1. H8KLi3N4 (space group No. 82): PBEsol average electron effective mass 0.56 m_e
2. TiVFe2 (space group P4/mmm), +2% biaxial strain in the (001) plane: r²SCAN (remark: doubtful) net magnetization 0.22 μB per atom
3. MoS4W (space group No. 160), biaxial ε_∥ = +1%, (0001) plane: LDA harmonic average of the effective mass of holes over crystal directions 0.605 m_e
4. Li5MoNAs2 (space group P4/mmm): r²SCAN volumetric mass density 4.022 g/cc, average distance from each atom to its closest neighbor 2.225 Å, cell length a 5.546 Å, c-axis lattice parameter 3.953 Å, mean bond length between the Mo site and its 2 nearest neighbours 1.976 Å
5. AgCd (space group No. 221), using the MgAg cell parameters: PBEsol (remark: doubtful) mean Fermi velocity ⟨v_F⟩ 14.71 10⁵ m/s
6. Sr2HfSnO6 (space group Fm-3m): HSE06@PBE calculated minimum direct energy gap 5.808 eV
7. HfSi4Ti2Zr (space group No. 6), biaxial ε_∥ = +3.6%, (001) plane: revTPSS electronic density of states near the Fermi level (within about 0.2 eV) 0.300 states/eV per atom
8. alpha-Ta2C (space group P-3m1), -1% biaxial strain in the (0001) plane: PBEsol lowest zone-centre optic mode frequency (negative when imaginary) 130.5 cm^-1
9. TiV2NbO8 (space group Pm): PBEsol atomic volume 16.8 Å³/atom
10. Cd2AsH (space group P4/mmm): r²SCAN calculated VBM–CBM gap 0.00 eV
11. Al3PAs2 (space group C2221): PET-OMat-S (machine-learned potential) atomic volume 22.6 Å³/atom
12. Pb3Se2Te (space group Immm), -0.8% uniaxial strain along [010]: PBE harmonic average of the effective mass of holes over crystal directions 0.126 m_e, E_strain 0.722 meV/atom, uniaxial normal stress (compression negative) -0.903 GPa
13. hcp Ru (space group No. 194): r²SCAN atomic volume 13.5 Å³/atom [measured: volume 13.57 Å³/atom (diffraction)]
14. CoFePt (space group No. 107): PBEsol volumetric mass density 13.81 g/cc, cell length a 2.686 Å, mean bond length between the Pt site and its 12 nearest neighbours 2.656 Å
15. Bi4BrCl3O4 (space group No. 38): PBE+D3(BJ) longest Cl bond length in the first coordination shell 3.916 Å
16. Cu2GaInO4 (space group No. 44): r²SCAN average electron effective mass 0.47 m_e
17. B2 RhAl (space group Pm-3m): PBE electronic density of states near the Fermi level (within about 0.2 eV) 0.273 states/eV per atom, mean Fermi velocity ⟨v_F⟩ 5.041 10⁵ m/s
18. As2AuMnSr (space group No. 119), under +1.8% shear between [001] and [100]: PBEsol calculated VBM–CBM gap 0.00 eV
19. MoSe2, two-dimensional (2D) nanosheet: HSEsol electron affinity χ 3.69 eV
20. ClLi4P (space group No. 166): PBE calculated minimum direct energy gap 0.748 eV
21. HfN6Nb2V3 (space group No. 156): PBEsol E_f -1.24 eV per atom
22. Cr4F6O6Zn3 (space group No. 217): r²SCAN largest local spin magnetic moment μ_spin 2.960 Bohr magnetons
23. HfRuSi (space group No. 216): MACE-MPA-0 (machine-learned potential) VRH shear modulus G 46.76 GPa, Young's modulus (Voigt–Reuss–Hill average) 126.9 GPa, elastic modulus C11 224.0 GPa, elastic modulus C12 110.2 GPa, elastic modulus C44 41.01 GPa, Poisson's ratio (Hill) 0.357
24. C2Cs2Pt (space group No. 164), biaxial ε_∥ = -2.25%, (10-10) plane: PET-OMat-S (machine-learned potential) atomic volume 29.3 Å³/atom [measured: unstrained C2Cs2Pt (P-3m1): volume 28.71 Å³/atom (diffraction)]
25. AlB3Cr (space group No. 8), biaxial ε_∥ = -3%, (001) plane: PBEsol longest Al bond length in the first coordination shell 2.509 Å, strain along the (001) plane normal 1.164 %
26. Al5As4P (space group No. 160): r2SCAN+D3(BJ) average electron effective mass 0.32 m_e
27. AlBi2O6Sc (space group No. 123), pressure: 16 GPa: PET-OMAD-S (machine-learned potential) atomic volume 10.9 Å³/atom
28. LuAl3O6 (space group R3), +2.25% biaxial strain in the (11-20) plane: PBE+D3 harmonic average of the effective mass of holes over crystal directions 2.374 m_e
29. Pb2SSe (space group No. 12): PBE (remark: doubtful) average electron effective mass 0.14 m_e
30. α-cristobalite O2Si (space group No. 92), uniaxially strained by +2% along [110]: PBE calculated minimum direct energy gap 5.456 eV [measured: unstrained O2Si (P42/mnm): optical gap 8.75 eV (single crystal, 290 K, optical absorption threshold)]
31. HgNa2O2 (space group No. 139), biaxial ε_∥ = +2.4%, (001) plane: PW91 calculated minimum direct energy gap 1.913 eV
32. Au3Ge (space group No. 225), pressure: 10 GPa: r²SCAN cell length a 6.444 Å, volumetric mass density 16.47 g/cc, average distance from each atom to its closest neighbor 2.791 Å, shortest bond length from Ge to its first coordination sphere 2.791 Å, longest Ge bond length in the first coordination shell 2.791 Å, (V − V_0)/V_0 -6.368 %